Simulation summary

r2SCAN+rVV10 run on CsMg4As3 in P4/mmm finished: net magnetic moment = 0.00 μB/atom
DFT-r2SCAN run on triclinic Cu1 Ge2 O6 Sr1 in P-1, no. 2 finished: net magnetic moment = 0.00 μB/atom
r2SCAN+U run on rhombohedral La1 Mn2 O6 Y1 in R3, no. 146 finished: net magnetic moment = 0.80 μB/atom
r2SCAN0 run on cubic F6 Ga1 Ta1 in Fm-3m, no. 225 finished: net magnetic moment = 0.00 μB/atom
DFT-r2SCAN run on tetragonal Fe2 Ge2 Mg1 in I4/mmm, no. 139 finished: net magnetic moment = 0.90 μB/atom
r2SCAN+D4 run on gamma-AgI finished: net magnetic moment = 0.00 μB/atom
DFT-r2SCAN run on GdNbN2 in R-3m finished: net magnetic moment = 1.68 μB/atom
r2SCAN+rVV10 run on orthorhombic Cd1 O3 Te1 in Pnma, no. 62 finished: net magnetic moment = 0.00 μB/atom
r2SCAN+U run on NiCrF5 in Immm finished: net magnetic moment = 0.00 μB/atom
DFT-HSE06 run on orthorhombic LaCrO3 finished: net magnetic moment = 0.00 μB/atom
r2SCAN+rVV10 run on tetragonal Ir1 La1 Si1 in P4/nmm, no. 129 finished: net magnetic moment = 0.00 μB/atom
r2SCAN+rVV10 run on rhombohedral F3 N3 Sb1 Th3 in R3m, no. 160 finished: net magnetic moment = 0.00 μB/atom
DFT-PBE run on Ti2Mo2AlC3 MAX phase finished: net magnetic moment = 0.00 μB/atom
DFT-r2SCAN run on tetragonal Ag1 Cs2 F6 Mn1 in I4/mmm, no. 139 finished: net magnetic moment = 0.40 μB/atom
DFT-r2SCAN run on monoclinic C1 K1 N1 in Cc, no. 9 finished: net magnetic moment = 0.00 μB/atom
r2SCAN+rVV10 run on cubic Ca1 Li4 S3 in P-43m, no. 215 finished: net magnetic moment = 0.00 μB/atom
r2SCAN+U run on orthorhombic YTiO3 finished: net magnetic moment = 0.20 μB/atom; vs measured: saturation moment per atom 0.168 μB (orthorhombic GdFeO3-type perovskite, single crystal, 5 K, SQUID magnetometry)
r2SCAN+U run on hexagonal Cl7 Mn1 P1 in P6_3, no. 173 finished: net magnetic moment = 0.00 μB/atom
DFT-PBE run on cubic Ag2 Mg1 Zn1 in Fm-3m, no. 225 finished: net magnetic moment = 0.00 μB/atom
DFT-HSE06 run on Cu3ScS3 in R-3 finished: net magnetic moment = 0.00 μB/atom
DFT-r2SCAN run on CrB-type ZrPd finished: net magnetic moment = 0.00 μB/atom
r2SCAN+rVV10 run on orthorhombic P2 Si1 in Cmm2, no. 35 finished: net magnetic moment = 0.00 μB/atom
r2SCAN+rVV10 run on Ca3Mn3SnGe2 in P4/nmm finished: net magnetic moment = 0.00 μB/atom
DFT-r2SCAN run on cubic Cr1 N1 in Pm-3n, no. 223 finished: net magnetic moment = 0.00 μB/atom
DFT-r2SCAN run on orthorhombic Bi1 F3 in Ama2, no. 40 finished: net magnetic moment = 0.00 μB/atom
DFT-r2SCAN run on orthorhombic Ge2 Pt1 Y1 in Immm, no. 71 finished: net magnetic moment = 0.00 μB/atom
DFT-r2SCAN run on tetragonal Be3 Ca2 O5 in P-42_1m, no. 113 finished: net magnetic moment = 0.00 μB/atom
DFT-PBE run on cubic Na1 Te2 Y1 in Fd-3m, no. 227 finished: net magnetic moment = 0.00 μB/atom
r2SCAN+rVV10 run on orthorhombic Br1 Ir1 Te1 in Pmn2_1, no. 31 finished: net magnetic moment = 0.00 μB/atom
r2SCAN+U+rVV10 run on hexagonal Cl3 W1 in P6_3/mcm, no. 193 finished: net magnetic moment = 0.00 μB/atom
DFT-r2SCAN run on monoclinic O8 Pt3 V1 in P2/m, no. 10 finished: net magnetic moment = 0.00 μB/atom
PBE0 run on cubic Ta1 Te4 Tl3 in I-43m, no. 217 finished: net magnetic moment = 0.00 μB/atom